## NiSe6I2 (P-1, #2)
HSE06 hybrid DFT results
calculated energy gap: 1.56 eV

## LaMgSi2 (I4_1/amd, #141)
r2SCAN meta-GGA results
calculated energy gap: 0.00 eV

## yttrium oxyselenide (P-3m1, #164)
HSE06 hybrid DFT results
calculated energy gap: 3.20 eV

## 1T-germanium diiodide
vdW-DF-cx results
calculated energy gap: 1.88 eV
experiment: band gap 2.59 eV (optical measurement)

## SrPb2Se3 (P-3m1, #164)
r2SCAN+rVV10 results
calculated energy gap: 1.29 eV

## Rb2PbGeBr6 (P2_1, #4)
HSE06 hybrid DFT results
calculated energy gap: 2.84 eV

## PbBiO2I (Imma)
HSE06 hybrid DFT results
calculated energy gap: 2.46 eV
experiment: PbBiO2I (I4/mmm): band gap 1.9 eV

## indium(I) tetrafluoroborate (P4/nmm, #129)
HSE06 hybrid DFT results
calculated energy gap: 5.31 eV

## Sn4Po3Te (Pm-3m, #221)
r2SCAN meta-GGA results
calculated energy gap: 0.00 eV

## PtTiO4 (Cmmm, #65)
HSE06 hybrid DFT results
calculated energy gap: 1.34 eV

## CuHgAlCl6 (C2, #5)
HSE06 hybrid DFT results
calculated energy gap: 3.78 eV

## NaSrTi2VSiO10 (C2, #5)
GW (G0W0 from r2SCAN) results
calculated energy gap: 4.88 eV

## SrCd2O3 (P-3m1, #164)
HSE06 hybrid DFT results
calculated energy gap: 2.26 eV

## NaTlBi2 (I4/mmm)
r2SCAN+rVV10 results
calculated energy gap: 0.00 eV

## Ba2Sn (Pnma, #62)
r2SCAN meta-GGA results
calculated energy gap: 0.25 eV

## V2MoO8 (Cm, #8)
HSE06 hybrid DFT results
calculated energy gap: 2.02 eV

## strontium nitride iodide (R-3m, #166)
HSE06+D3 results
calculated energy gap: 2.81 eV

## P2S2BrCl (Pmn2_1, #31)
r2SCAN+D4 results
calculated energy gap: 2.52 eV

## Pd3Sb (Fm-3m)
r2SCAN meta-GGA results
calculated energy gap: 0.00 eV

## Sr2ZnAs2 (Pmmn, #59)
HSE06 hybrid DFT results
calculated energy gap: 0.78 eV

## hydrogen chloride (P6_3/m, #176)
PBE+D3 results
calculated energy gap: 5.78 eV

## sodium tungstate (Fddd, #70)
HSE06 hybrid DFT results
calculated energy gap: 5.92 eV

## GeWO4 (C2/c, #15)
an optimally tuned hybrid with spin-orbit coupling results
calculated energy gap: 4.24 eV

## zinc-blende AlAs (F-43m)
GW (G0W0 from r2SCAN) results
calculated energy gap: 2.51 eV
experiment: band gap 2.1 eV (zinc blende, photoresponse of surface barrier contact)